r²SCAN+rVV10 run on TlVCl3 (space group P63/mmc) finished: volumetric mass density = 5.00 g/cm^3, formation energy with respect to competing phases = -26 meV/atom, cohesive energy of the solid = 3.82 eV atom⁻¹
rev-vdW-DF2 run on Bi2Te2S (space group P63mc) finished: cell volume per atom = 32 A^3/atom [expt.: Bi2Te2S (R-3m): volume = 32.29 Å³/atom (diffraction)]
r2SCAN run on trigonal TaTi₂O₂N (space group P3₁21), (112̄3) surface finished: specific surface energy = 2.3 J/m²
r2SCAN run on monoclinic strontium copper silicide (SrCuSi) (space group P2₁/c) finished: E_form = -0.4 eV atom⁻¹